Compound	Symmetry	Functional	Remark	Formation energy per atom [eV/atom]	expt.
Ge2BiSbS6	Cm	PET-MAD-S 1.6 (machine-learned potential)	-	-0.26	-
Pb2SnHgSe4	P2/m, no. 10	DFT (PBEsol)	-	-0.39	-
Ba2AuN	R-3m	MACE-MPA-0 (machine-learned potential)	-	-0.53	-
Cu2CdSnSeTe3	P1	vdW-DF2	doubtful: it includes the strain energy of another functional's geometry	-0.20	-
Nb2Mn3Al	P4/mmm, no. 123	BLYP	doubtful: it includes the strain energy of another functional's geometry	-0.14	-
Hf2Ta3As4	Cm, no. 8	r2SCAN meta-GGA	-	-0.63	-
CdI2-type SiS2	P-3m1	rVV10	-	-0.62	SiS2 (Ibam): formation enthalpy = -250 kJ/mol (298 K, thermochemical tables)
Rh3Co4Ti	Pmm2, no. 25	DFT (PBEsol)	-	-0.11	-